Relaxed structures from a DFT study of Ba on Si's site in Si2CN4 (Aea2)

They can include metastable forms and reference structures, such as a clean host or a free molecule. Learned potentials proposed many of the starting structures, and made any amorphous part.

A periodic cell (BaC12N48Si23, charge -2), relaxed in r2SCAN with forces of up to 0.23 eV/Å left:
84
Lattice="10.9346 0 0 5.4673 -6.963 -7.2743 5.4673 6.963 -7.2743" pbc="T T T"
C 16.384 0.043 -14.384
C 10.96 -0.592 -13.194
N 10.979 0.201 -12.307
N 13.793 -1.134 -12.011
N 18.887 1.177 -11.952
N 19.162 -1.221 -11.852
C 19.052 -0.017 -11.921
C 13.728 0.059 -11.819
N 13.684 1.245 -11.585
Si 7.645 -4.097 -9.772
Si 15.901 -2.71 -9.767
Si 13.187 -4.073 -9.738
Si 10.415 -2.786 -9.736
Si 11.514 2.835 -9.744
Si 16.968 2.899 -9.744
Si 8.774 4.155 -9.722
Si 14.24 4.188 -9.74
N 15.981 -1.024 -9.553
C 10.946 0.036 -9.459
C 16.314 0.126 -9.522
N 10.698 -1.145 -9.448
N 11.18 1.217 -9.352
N 16.623 1.29 -9.429
N 17.139 -3.597 -9.197
N 11.67 -3.73 -9.004
N 8.949 -3.267 -8.998
N 14.402 -3.15 -8.979
N 7.541 3.216 -8.967
N 13.025 3.23 -8.98
N 10.29 3.804 -8.98
N 15.762 3.874 -8.986
Ba 16.366 -5.296 -7.506
Si 11.498 -4.084 -7.322
Si 8.688 -2.965 -7.296
Si 14.216 -2.695 -7.296
N 13.503 -1.137 -7.26
Si 7.696 2.753 -7.313
Si 13.171 2.876 -7.303
Si 10.413 4.166 -7.31
Si 15.942 4.167 -7.297
C 13.545 0.062 -7.156
N 11.111 -5.73 -7.119
N 8.264 -1.291 -7.124
C 8.18 -0.09 -7.137
N 8.102 1.125 -7.1
N 10.72 5.815 -7.054
N 13.568 1.263 -7
N 5.466 5.765 -7.043
N 13.022 -3.774 -6.579
N 10.309 -3.091 -6.592
N 6.17 3.088 -6.562
N 11.654 3.24 -6.559
N 8.897 3.763 -6.583
N 14.397 3.846 -6.583
N 7.68 -4.03 -6.535
N 15.645 -2.909 -6.512
Si 7.73 -4.156 -4.895
Si 13.166 -4.114 -4.895
Si 4.962 -2.781 -4.898
Si 10.423 -2.759 -4.912
Si 6.03 2.819 -4.868
Si 11.487 2.892 -4.872
Si 8.747 4.211 -4.927
Si 14.229 4.157 -4.902
C 10.907 0.079 -4.67
N 10.819 -1.124 -4.638
N 10.978 1.284 -4.632
C 5.491 0.018 -4.483
N 5.661 1.219 -4.485
N 5.316 -1.168 -4.39
N 13.08 3.084 -4.224
N 4.828 3.846 -4.158
N 10.27 3.923 -4.199
N 6.198 -3.763 -4.135
N 11.656 -3.711 -4.145
N 3.458 -3.215 -4.092
N 8.926 -3.1 -4.131
N 7.558 3.211 -4.148
N 2.972 -1.157 -2.221
N 8.348 -1.142 -2.203
C 2.66 0.008 -2.213
C 8.231 0.054 -2.218
N 2.305 1.165 -2.137
N 8.151 1.262 -2.144

A periodic cell (BaC12N48Si23, atomic moments summing to 1.4 μB), relaxed in r2SCAN:
84
Lattice="10.9346 0 0 5.4673 -6.963 -7.2743 5.4673 6.963 -7.2743" pbc="T T T"
C 16.4 0.023 -14.362
C 10.984 -0.569 -13.169
N 10.984 0.288 -12.344
N 13.78 -1.154 -11.978
N 18.882 1.193 -11.968
C 13.761 0.049 -11.916
C 19.053 0.001 -11.906
N 19.18 -1.2 -11.81
N 13.777 1.256 -11.806
Si 15.868 -2.653 -9.768
Si 7.667 -4.105 -9.748
Si 13.173 -4.077 -9.74
Si 10.432 -2.785 -9.746
Si 11.509 2.827 -9.713
Si 16.955 2.944 -9.735
Si 8.781 4.175 -9.735
Si 14.219 4.199 -9.719
N 16.041 -1.004 -9.515
C 10.959 0.027 -9.45
C 16.323 0.163 -9.505
N 10.732 -1.158 -9.431
N 11.181 1.209 -9.354
N 16.581 1.336 -9.43
N 17.123 -3.58 -9.167
N 11.656 -3.752 -8.998
N 8.941 -3.233 -9.001
N 14.385 -3.122 -8.987
N 13.022 3.219 -8.965
N 7.533 3.262 -8.972
N 10.284 3.812 -8.981
N 15.747 3.914 -8.974
Ba 16.168 -5.551 -7.739
Si 11.501 -4.12 -7.325
Si 8.727 -2.863 -7.333
Si 14.236 -2.733 -7.301
Si 7.681 2.784 -7.322
Si 13.152 2.88 -7.284
Si 15.924 4.15 -7.272
Si 10.398 4.164 -7.304
N 11.194 -5.762 -7.097
N 8.255 -1.264 -7.071
N 13.825 -1.112 -7.116
C 8.168 -0.058 -7.133
C 13.671 0.079 -7.065
N 8.085 1.144 -7.144
N 5.49 5.729 -6.981
N 10.674 5.811 -7.03
N 13.513 1.268 -6.948
N 7.629 -3.944 -6.558
N 13.004 -3.725 -6.568
N 10.257 -3.184 -6.571
N 6.152 3.058 -6.562
N 8.887 3.76 -6.569
N 14.373 3.853 -6.557
N 15.668 -3.198 -6.522
N 11.633 3.237 -6.546
Si 13.157 -4.105 -4.887
Si 4.986 -2.842 -4.899
Si 10.415 -2.761 -4.903
Si 6.01 2.795 -4.866
Si 11.467 2.88 -4.869
Si 8.729 4.185 -4.914
Si 14.211 4.177 -4.878
Si 7.727 -4.141 -4.845
N 10.783 -1.114 -4.752
C 10.887 0.084 -4.689
N 5.38 -1.203 -4.643
C 5.513 -0.009 -4.593
N 10.974 1.284 -4.555
N 5.652 1.189 -4.467
N 13.041 3.111 -4.181
N 4.81 3.829 -4.152
N 10.263 3.914 -4.173
N 6.213 -3.777 -4.111
N 11.654 -3.682 -4.137
N 3.467 -3.195 -4.116
N 8.914 -3.089 -4.119
N 7.539 3.194 -4.145
N 3.01 -1.118 -2.273
N 8.295 -1.134 -2.213
C 2.667 0.032 -2.212
C 8.2 0.062 -2.221
N 2.275 1.18 -2.08
N 8.181 1.275 -2.12

A periodic cell (BaC12N48Si23, charge +2, atomic moments summing to 2.8 μB), relaxed in r2SCAN with forces of up to 0.14 eV/Å left:
84
Lattice="10.9346 0 0 5.4673 -6.963 -7.2743 5.4673 6.963 -7.2743" pbc="T T T"
C 16.403 0.03 -14.356
C 10.982 -0.637 -13.108
N 10.994 0.228 -12.272
N 13.774 -1.178 -11.973
N 18.946 1.213 -11.987
N 19.186 -1.19 -11.861
C 13.754 0.025 -11.921
C 19.064 0.013 -11.933
N 13.721 1.233 -11.831
Si 7.683 -4.128 -9.783
Si 15.858 -2.634 -9.796
Si 13.174 -4.087 -9.74
Si 10.431 -2.769 -9.739
Si 11.5 2.831 -9.706
Si 16.967 2.938 -9.748
Si 8.774 4.181 -9.731
Si 14.221 4.208 -9.729
N 16.109 -1.021 -9.473
C 16.371 0.154 -9.479
N 10.685 -1.145 -9.394
C 10.939 0.036 -9.412
N 16.602 1.329 -9.41
N 11.189 1.214 -9.341
N 17.144 -3.54 -9.147
N 11.659 -3.741 -9
N 8.928 -3.25 -9.006
N 14.395 -3.117 -8.996
N 13.016 3.24 -8.978
N 7.536 3.255 -8.976
N 10.28 3.831 -8.989
N 15.752 3.899 -8.979
Ba 16.213 -5.505 -7.728
Si 11.507 -4.127 -7.329
Si 8.734 -2.88 -7.328
Si 14.195 -2.691 -7.328
Si 7.705 2.76 -7.335
Si 13.122 2.9 -7.305
Si 15.897 4.045 -7.288
Si 10.39 4.185 -7.311
N 8.051 1.115 -7.151
N 11.243 -5.766 -7.087
N 8.236 -1.292 -7.06
N 13.894 -1.07 -7.124
C 8.145 -0.087 -7.13
C 13.684 0.114 -7.073
N 13.474 1.29 -6.959
N 10.629 5.83 -7.026
N 5.444 5.678 -6.903
N 7.611 -3.945 -6.554
N 13.023 -3.706 -6.573
N 10.262 -3.193 -6.577
N 6.177 3.078 -6.556
N 11.627 3.261 -6.555
N 8.888 3.743 -6.574
N 14.371 3.842 -6.562
N 15.653 -3.144 -6.51
Si 13.156 -4.092 -4.887
Si 10.415 -2.759 -4.912
Si 11.471 2.868 -4.89
Si 8.737 4.161 -4.921
Si 14.204 4.175 -4.875
Si 7.729 -4.14 -4.839
Si 4.984 -2.817 -4.846
N 10.781 -1.116 -4.76
Si 6.015 2.813 -4.849
N 5.429 -1.198 -4.687
C 10.886 0.082 -4.694
C 5.515 0.004 -4.639
N 10.976 1.282 -4.553
N 5.608 1.203 -4.528
N 13.048 3.101 -4.201
N 4.817 3.857 -4.156
N 10.272 3.904 -4.176
N 6.196 -3.8 -4.119
N 11.651 -3.692 -4.144
N 3.459 -3.171 -4.117
N 8.915 -3.096 -4.123
N 7.549 3.175 -4.146
N 2.977 -1.112 -2.266
N 8.351 -1.119 -2.203
C 2.617 0.029 -2.216
C 8.232 0.074 -2.2
N 2.201 1.174 -2.078
N 8.202 1.286 -2.08

A periodic cell (BaC12N48Si23, charge -1, atomic moments summing to 0.7 μB), relaxed in r2SCAN:
84
Lattice="10.9346 0 0 5.4673 -6.963 -7.2743 5.4673 6.963 -7.2743" pbc="T T T"
C 16.403 0.015 -14.379
C 10.991 -0.564 -13.199
N 10.986 0.26 -12.343
N 13.8 -1.134 -12.007
N 18.885 1.18 -11.951
C 19.052 -0.014 -11.906
C 13.76 0.066 -11.919
N 19.172 -1.216 -11.823
N 13.763 1.271 -11.788
Si 7.637 -4.104 -9.768
Si 15.905 -2.705 -9.76
Si 13.186 -4.064 -9.735
Si 10.425 -2.79 -9.748
Si 11.51 2.828 -9.721
Si 16.95 2.912 -9.735
Si 8.769 4.165 -9.719
Si 14.225 4.203 -9.716
N 16.014 -1.026 -9.537
C 10.964 0.024 -9.459
C 16.314 0.134 -9.511
N 10.711 -1.156 -9.44
N 11.211 1.202 -9.363
N 16.587 1.306 -9.422
N 17.137 -3.604 -9.167
N 11.662 -3.743 -9
N 8.94 -3.246 -9.014
N 14.401 -3.137 -8.974
N 7.525 3.239 -8.967
N 13.021 3.227 -8.972
N 10.278 3.789 -8.976
N 15.751 3.897 -8.982
Ba 16.199 -5.42 -7.676
Si 8.715 -2.871 -7.352
Si 11.496 -4.118 -7.327
Si 14.233 -2.72 -7.285
Si 7.681 2.787 -7.316
Si 13.174 2.873 -7.294
Si 10.416 4.146 -7.305
Si 15.934 4.172 -7.285
N 13.617 -1.136 -7.172
N 11.134 -5.758 -7.118
N 8.259 -1.262 -7.084
C 8.167 -0.057 -7.129
C 13.618 0.066 -7.112
N 8.084 1.147 -7.12
N 13.603 1.27 -6.998
N 5.505 5.756 -7.027
N 10.738 5.79 -7.044
N 13 -3.757 -6.568
N 10.248 -3.179 -6.575
N 6.159 3.081 -6.559
N 11.647 3.209 -6.554
N 8.895 3.766 -6.575
N 14.384 3.867 -6.575
N 7.629 -3.936 -6.544
N 15.665 -3.045 -6.504
Si 13.153 -4.118 -4.887
Si 4.948 -2.809 -4.891
Si 10.413 -2.768 -4.903
Si 6.024 2.811 -4.864
Si 11.482 2.879 -4.864
Si 8.749 4.197 -4.918
Si 14.219 4.162 -4.892
Si 7.713 -4.123 -4.837
N 10.805 -1.13 -4.726
C 10.902 0.072 -4.688
N 10.982 1.273 -4.582
N 5.317 -1.18 -4.476
C 5.496 0.008 -4.516
N 5.681 1.206 -4.47
N 13.071 3.084 -4.214
N 4.82 3.838 -4.158
N 10.272 3.918 -4.189
N 6.195 -3.763 -4.116
N 11.639 -3.714 -4.14
N 3.443 -3.205 -4.091
N 8.908 -3.076 -4.119
N 7.551 3.218 -4.142
N 3.005 -1.139 -2.219
N 8.314 -1.132 -2.193
C 2.678 0.02 -2.19
C 8.211 0.064 -2.216
N 2.312 1.174 -2.089
N 8.169 1.275 -2.136

A periodic cell (BaC12N48Si23, charge +1, atomic moments summing to 2.1 μB), relaxed in r2SCAN with forces of up to 0.21 eV/Å left:
84
Lattice="10.9346 0 0 5.4673 -6.963 -7.2743 5.4673 6.963 -7.2743" pbc="T T T"
C 16.403 0.021 -14.356
C 10.999 -0.611 -13.129
N 10.98 0.238 -12.287
N 13.775 -1.164 -11.987
N 18.909 1.203 -11.976
C 13.752 0.04 -11.923
C 19.057 0.008 -11.91
N 19.182 -1.194 -11.817
N 13.739 1.247 -11.817
Si 7.67 -4.112 -9.756
Si 15.868 -2.639 -9.772
Si 13.178 -4.079 -9.735
Si 10.432 -2.779 -9.743
Si 11.505 2.827 -9.71
Si 16.959 2.948 -9.742
Si 8.783 4.181 -9.736
Si 14.214 4.204 -9.725
N 16.058 -0.999 -9.496
C 16.332 0.171 -9.487
N 10.719 -1.156 -9.408
C 10.953 0.029 -9.429
N 16.581 1.346 -9.409
N 11.181 1.211 -9.346
N 17.125 -3.569 -9.158
N 11.657 -3.751 -9.003
N 8.942 -3.247 -9.001
N 14.388 -3.112 -8.99
N 13.02 3.226 -8.969
N 7.532 3.273 -8.973
N 10.284 3.819 -8.981
N 15.748 3.921 -8.975
Ba 16.204 -5.51 -7.719
Si 11.502 -4.128 -7.329
Si 8.723 -2.874 -7.332
Si 14.222 -2.713 -7.309
Si 7.692 2.776 -7.332
Si 13.147 2.886 -7.289
Si 15.905 4.113 -7.28
Si 10.401 4.167 -7.302
N 8.047 1.131 -7.157
N 11.203 -5.766 -7.093
N 8.24 -1.276 -7.078
N 13.817 -1.1 -7.115
C 8.142 -0.073 -7.142
C 13.681 0.094 -7.066
N 13.547 1.286 -6.95
N 10.667 5.81 -7.02
N 5.53 5.702 -6.942
N 7.615 -3.947 -6.563
N 13.01 -3.722 -6.573
N 10.257 -3.189 -6.58
N 6.162 3.085 -6.559
N 8.893 3.74 -6.569
N 14.369 3.872 -6.562
N 15.665 -3.184 -6.531
N 11.634 3.235 -6.547
Si 7.724 -4.137 -4.853
Si 13.157 -4.097 -4.889
Si 4.982 -2.843 -4.897
Si 10.408 -2.762 -4.912
Si 6.018 2.803 -4.856
Si 11.471 2.873 -4.87
Si 8.735 4.174 -4.917
Si 14.21 4.182 -4.873
N 10.781 -1.117 -4.764
N 5.389 -1.208 -4.671
C 10.885 0.081 -4.694
C 5.513 -0.011 -4.63
N 10.973 1.28 -4.551
N 5.64 1.189 -4.524
N 13.05 3.103 -4.186
N 4.819 3.839 -4.156
N 10.267 3.912 -4.169
N 6.204 -3.788 -4.115
N 11.651 -3.682 -4.142
N 3.468 -3.187 -4.117
N 8.909 -3.095 -4.12
N 7.546 3.185 -4.142
N 3.008 -1.11 -2.279
N 8.298 -1.128 -2.213
C 2.647 0.032 -2.215
C 8.213 0.069 -2.21
N 2.236 1.176 -2.073
N 8.206 1.282 -2.097

A periodic cell (BaC24N96Si47, charge -2), relaxed in r2SCAN:
168
Lattice="0 -13.9259 0 0 0 -14.5487 10.9346 -6.963 -7.2743" pbc="T T T"
N 10.891 -8.197 -21.565
N 10.121 -16.876 -21.024
Si 7.658 -18.083 -19.411
Si 10.38 -16.73 -19.409
Si 8.714 -9.797 -19.397
C 8.099 -7.012 -19.171
N 7.951 -5.817 -19.209
N 8.198 -8.215 -19.093
C 10.91 -13.939 -18.994
N 10.726 -15.123 -18.886
N 7.53 -10.822 -18.658
N 10.241 -10.127 -18.659
N 8.87 -17.171 -18.611
Si 8.717 -16.798 -16.963
Si 7.677 -11.155 -16.977
Si 4.929 -9.822 -16.964
Si 10.399 -9.763 -16.983
Si 5.979 -4.175 -16.98
N 8.306 -15.176 -16.666
C 8.178 -13.979 -16.711
N 8.041 -12.78 -16.69
N 5.284 -8.186 -16.694
N 10.719 -8.145 -16.655
C 5.437 -6.993 -16.737
N 5.588 -5.795 -16.722
N 7.491 -17.768 -16.221
N 10.239 -17.132 -16.227
N 6.173 -10.775 -16.23
N 3.446 -10.24 -16.235
N 8.893 -10.176 -16.233
N 4.776 -3.193 -16.224
Si 10.386 -16.763 -14.564
Si 8.729 -9.807 -14.561
Si 2.201 -4.23 -14.55
Si 7.643 -18.1 -14.549
Si 4.911 -16.763 -14.545
Si 5.999 -11.111 -14.546
Si 3.2 -9.942 -14.53
C 2.71 -7.065 -14.37
N 5.268 -15.133 -14.286
N 10.727 -15.118 -14.311
C 5.447 -13.939 -14.314
C 10.903 -13.927 -14.333
N 5.632 -12.748 -14.286
N 2.811 -8.263 -14.346
N 8.329 -8.188 -14.291
C 8.166 -6.994 -14.308
N 2.626 -5.849 -14.347
N 7.996 -5.802 -14.259
N 6.136 -17.723 -13.796
N 8.864 -17.128 -13.83
N 2.176 -11 -13.778
N 7.533 -10.789 -13.805
N 4.821 -10.103 -13.827
N 10.249 -10.13 -13.805
N 0.67 -3.905 -13.803
N 3.401 -3.22 -13.801
C 0.012 -0.654 -13.152
Si 8.702 -16.725 -12.166
N 0.043 -13.818 -12.242
Si 2.224 -11.143 -12.137
Si 7.677 -11.098 -12.12
Si 4.925 -9.778 -12.147
Si 10.408 -9.749 -12.134
Si 0.518 -4.181 -12.112
Si 5.984 -4.142 -12.117
Si 3.248 -2.795 -12.138
N 8.22 -15.11 -11.989
C 10.892 -20.84 -11.904
N 2.938 -15.093 -11.898
C 8.149 -13.911 -11.918
N 5.337 -8.153 -11.863
N 10.78 -8.118 -11.881
C 5.478 -6.959 -11.877
C 2.808 -13.895 -11.76
N 8.068 -12.712 -11.794
N 5.627 -5.762 -11.82
N 0.156 -5.777 -11.736
N 2.717 -12.708 -11.568
N 7.506 -17.704 -11.382
N 10.221 -17 -11.439
N 0.686 -10.758 -11.388
N 6.158 -10.742 -11.383
N 3.424 -10.098 -11.373
N 8.894 -10.113 -11.383
N 2.034 -3.766 -11.376
N 4.763 -3.177 -11.378
Si 7.664 -18.034 -9.698
Si 4.915 -16.729 -9.709
Si 10.384 -16.682 -9.724
Si 0.541 -11.117 -9.723
Si 6.007 -11.093 -9.708
Si 3.272 -9.766 -9.711
Si 8.74 -9.765 -9.702
Si 2.192 -4.129 -9.706
N 5.255 -15.096 -9.46
N 10.483 -14.996 -9.518
C 5.47 -13.911 -9.468
C 10.816 -13.846 -9.484
N 8.323 -8.138 -9.475
C 8.178 -6.944 -9.476
C 0 -13.919 -9.42
N 5.687 -12.727 -9.415
N 2.938 -8.13 -9.399
C 2.755 -6.941 -9.447
N 2.582 -5.747 -9.423
N 8.061 -5.743 -9.395
N 0.21 -12.736 -9.33
N 6.134 -17.694 -8.963
N 7.522 -10.726 -8.957
N 4.79 -10.135 -8.957
N 10.252 -10.099 -8.953
N 3.405 -3.157 -8.952
N 8.88 -17.115 -8.944
N 2.045 -10.713 -8.95
N 0.682 -3.773 -8.95
Ba 10.904 -19.257 -7.432
Si 8.694 -16.659 -7.263
Si 2.197 -11.079 -7.28
Si 7.683 -11.095 -7.28
Si 4.952 -9.777 -7.287
Si 10.436 -9.797 -7.259
Si 0.526 -4.144 -7.279
Si 5.982 -4.129 -7.285
Si 3.248 -2.801 -7.276
N 7.981 -15.102 -7.235
C 8.037 -13.905 -7.136
C 5.455 -6.954 -7.066
N 5.576 -5.756 -7.058
N 2.862 -15.106 -7
C 2.723 -13.906 -7.041
N 2.588 -12.71 -7.018
N 8.069 -12.703 -6.988
N 5.333 -8.153 -7.018
N 0.139 -5.769 -7.022
N 3.436 -10.117 -6.551
N 7.489 -17.72 -6.537
N 0.683 -10.728 -6.526
N 6.163 -10.745 -6.529
N 8.892 -10.135 -6.525
N 2.042 -3.787 -6.529
N 4.761 -3.167 -6.529
Si 4.928 -16.756 -4.85
Si 6.004 -11.119 -4.857
Si 3.288 -9.796 -4.869
Si 2.192 -4.147 -4.851
Si 0.521 -11.051 -4.833
N 5.309 -15.132 -4.582
C 5.447 -13.936 -4.625
N 0.057 -12.677 -4.591
N 5.576 -12.738 -4.609
N 2.883 -8.17 -4.582
C 2.72 -6.975 -4.616
N 2.553 -5.779 -4.595
N 2.106 -10.816 -4.182
N 6.134 -17.731 -4.105
N 4.806 -10.13 -4.112
N 0.688 -3.752 -4.101
N 3.415 -3.189 -4.101
Si 2.143 -11.069 -2.458
Si 0.535 -4.108 -2.419
Si 3.267 -2.811 -2.423
N 2.962 -15.093 -2.203
C 2.655 -13.925 -2.197
N 2.318 -12.767 -2.127
N 0.187 -5.717 -2.127
N 0.687 -10.612 -1.888
N 2.048 -3.763 -1.666

A periodic cell (BaC24N96Si47, atomic moments summing to 1.4 μB), relaxed in r2SCAN:
168
Lattice="0 -13.9259 0 0 0 -14.5487 10.9346 -6.963 -7.2743" pbc="T T T"
N 10.921 -8.226 -21.521
N 10.151 -17.166 -21.029
Si 7.665 -18.097 -19.406
Si 10.419 -16.801 -19.399
Si 8.717 -9.808 -19.392
N 10.795 -15.164 -19.152
C 8.121 -7.014 -19.166
N 7.957 -5.821 -19.212
N 8.249 -8.212 -19.088
N 7.521 -10.814 -18.657
N 10.244 -10.159 -18.662
N 8.901 -17.175 -18.637
Si 8.739 -16.784 -16.976
Si 7.676 -11.146 -16.977
Si 4.95 -9.787 -16.972
Si 10.4 -9.778 -16.987
Si 5.995 -4.15 -16.981
N 8.357 -15.156 -16.734
C 8.195 -13.963 -16.738
N 8.028 -12.769 -16.682
N 5.285 -8.161 -16.656
N 10.737 -8.156 -16.703
C 5.452 -6.968 -16.724
N 5.612 -5.774 -16.728
N 7.508 -17.735 -16.225
N 10.255 -17.123 -16.229
N 6.166 -10.761 -16.231
N 3.452 -10.197 -16.231
N 8.89 -10.169 -16.236
N 4.783 -3.173 -16.227
Si 7.662 -18.084 -14.552
Si 10.4 -16.744 -14.56
Si 6.005 -11.125 -14.556
Si 3.241 -9.841 -14.561
Si 8.726 -9.789 -14.567
Si 2.2 -4.192 -14.567
Si 4.922 -16.762 -14.545
C 2.694 -7.034 -14.367
N 2.624 -5.829 -14.395
N 5.266 -15.132 -14.269
N 10.756 -15.111 -14.304
C 5.458 -13.943 -14.309
C 10.921 -13.917 -14.325
N 5.647 -12.753 -14.292
N 2.771 -8.239 -14.288
N 8.34 -8.167 -14.312
C 8.19 -6.972 -14.322
N 8.035 -5.778 -14.267
N 6.147 -17.721 -13.801
N 8.877 -17.102 -13.824
N 2.144 -10.93 -13.799
N 7.513 -10.751 -13.802
N 4.773 -10.168 -13.807
N 10.244 -10.124 -13.808
N 0.67 -3.918 -13.81
N 3.407 -3.219 -13.8
C 0.05 -0.598 -13.159
N 0.08 -13.658 -12.344
Si 8.709 -16.712 -12.159
Si 2.235 -11.135 -12.088
Si 7.667 -11.088 -12.123
Si 4.925 -9.783 -12.13
Si 10.394 -9.735 -12.141
Si 0.527 -4.194 -12.116
Si 5.996 -4.147 -12.124
Si 3.261 -2.823 -12.133
C 10.876 -20.822 -11.885
N 2.939 -15.109 -11.884
N 8.247 -15.105 -11.927
C 2.853 -13.907 -11.864
C 8.157 -13.904 -11.908
N 5.332 -8.156 -11.931
N 10.742 -8.094 -11.901
C 0.017 -7.006 -11.854
C 5.484 -6.963 -11.906
N 2.824 -12.7 -11.786
N 8.057 -12.705 -11.83
N 0.177 -5.811 -11.768
N 5.647 -5.771 -11.821
N 7.518 -17.706 -11.386
N 10.237 -16.991 -11.417
N 0.72 -10.77 -11.357
N 6.15 -10.738 -11.373
N 3.42 -10.092 -11.354
N 8.885 -10.111 -11.38
N 2.041 -3.781 -11.38
N 4.777 -3.18 -11.381
Si 7.666 -18.033 -9.71
Si 4.929 -16.73 -9.712
Si 10.379 -16.62 -9.727
Si 0.553 -11.133 -9.684
Si 5.998 -11.095 -9.699
Si 3.268 -9.755 -9.681
Si 8.726 -9.767 -9.702
Si 2.202 -4.126 -9.701
N 5.311 -15.107 -9.453
N 10.545 -14.969 -9.453
C 5.476 -13.913 -9.465
C 10.829 -13.802 -9.467
N 8.289 -8.132 -9.49
C 8.163 -6.939 -9.485
N 5.649 -12.722 -9.413
N 2.91 -8.13 -9.386
C 2.75 -6.937 -9.435
N 2.597 -5.742 -9.419
N 8.112 -5.728 -9.374
C 0.009 -0.005 -9.436
N 0.216 -12.747 -9.334
N 6.147 -17.703 -8.966
N 8.885 -17.09 -8.956
N 7.514 -10.729 -8.95
N 0.688 -3.774 -8.954
N 3.417 -3.148 -8.956
N 2.06 -10.735 -8.934
N 4.792 -10.122 -8.947
N 10.242 -10.066 -8.947
Ba 10.687 -19.51 -7.729
Si 8.716 -16.703 -7.275
Si 2.206 -11.092 -7.259
Si 7.667 -11.086 -7.274
Si 4.941 -9.772 -7.272
Si 0.528 -4.136 -7.28
Si 5.991 -4.138 -7.291
Si 3.262 -2.802 -7.278
Si 10.428 -9.81 -7.246
N 8.267 -15.097 -7.066
C 8.157 -13.899 -7.063
N 2.891 -15.106 -6.996
C 2.74 -13.909 -7.02
N 2.592 -12.714 -6.977
N 8.04 -12.704 -6.999
N 5.325 -8.152 -6.991
C 5.466 -6.957 -7.046
N 0.147 -5.759 -7.013
N 5.613 -5.761 -7.045
N 7.511 -17.717 -6.539
N 0.684 -10.736 -6.521
N 6.152 -10.746 -6.526
N 3.428 -10.113 -6.527
N 8.886 -10.139 -6.523
N 2.047 -3.778 -6.532
N 4.782 -3.168 -6.535
Si 4.944 -16.744 -4.858
Si 5.995 -11.113 -4.852
Si 3.28 -9.767 -4.85
Si 2.196 -4.127 -4.852
Si 0.52 -11.053 -4.835
N 5.324 -15.122 -4.593
C 5.445 -13.924 -4.623
N 5.558 -12.724 -4.59
N 2.873 -8.151 -4.553
C 2.704 -6.957 -4.597
N 2.525 -5.764 -4.578
N 0.06 -12.66 -4.512
N 6.154 -17.714 -4.107
N 2.089 -10.795 -4.144
N 4.803 -10.111 -4.107
N 0.692 -3.71 -4.108
N 3.43 -3.174 -4.107
Si 2.169 -11.059 -2.433
Si 0.529 -4.057 -2.432
Si 3.28 -2.791 -2.435
N 2.976 -15.056 -2.229
C 2.658 -13.897 -2.18
N 2.289 -12.743 -2.059
N 0.155 -5.665 -2.141
N 0.691 -10.571 -1.842
N 2.043 -3.721 -1.674
